Calculated properties

Formula & Space group & System & experimental value & Theory & Result \\
\hline
tetragonal Ba$_2$BeN$_2$ & I4/mmm & -1.5% uniaxial strain along [100] & - & MACE-MPA-0 (machine-learned potential) & energy relative to the unstrained cell 0.978 meV/atom; uniaxial stress, positive in tension -1.007 GPa \\
monoclinic Ag$_2$HgSnSe$_2$S$_2$ & C2 & - & - & r2SCAN+D3(BJ) & volume 26 Å³ per atom \\
trigonal SiC & P3m1 & +1.5% biaxial strain in the (11-20) plane & unstrained SiC (8-layer polytype, P63mc): band gap = 2.8 eV (optical) & GW (G0W0@HSE06) & computed band gap 2.9 eV \\
orthorhombic Ta$_3$Ga$_3$B & Imm2 & - & - & DFT (PBEsol) & volume 14 Å³ per atom \\